According to PBE, zinc-blende beryllium selenide (at 6 GPa) has a theoretical band gap of 2.51 eV. Measurements on BeSe (adamantine, F-43m) at ambient pressure find a band gap of 4.3 eV (300 K).
At the PBEsol level, zinc-blende ZnSe in F-43m (-0.75% biaxial strain in the (001) plane) shows a theoretical band gap of 1.24 eV. Experiment gives unstrained ZnSe (F-43m) a band gap of 2.8 eV (bulk).
According to PW91, hexagonal LiO in P63/mmc (at 3 GPa) has a theoretical band gap of 2.28 eV. Experiment gives LiO (P63/mmc) at ambient pressure an optical gap of 3.0 eV (powder, 295 K, UV/Vis diffuse reflectance).
At the PBE level, B3 beryllium sulfide shows a theoretical band gap of 3.15 eV. In experiments on BeS (F-43m), the band gap is 5.5 eV.
At the vdW-DF-C09 level, CdAg<sub>2</sub>S<sub>2</sub> in P-3m1 shows a theoretical band gap of 0.00 eV.
At the PBE0 level, BInN<sub>2</sub> in I-42d shows a theoretical band gap of 3.80 eV.
According to GW (G₀W₀@LDA), BaAlSiH in P3m1 has a theoretical band gap of 1.05 eV.
According to GW (G₀W₀@PBEsol), lithium fluoride (LiF) in Fm-3m (+1% uniaxial strain along [001]) has a theoretical band gap of 13.48 eV. Measurements on unstrained LiF (Fm-3m) find a band gap of 14.2 eV.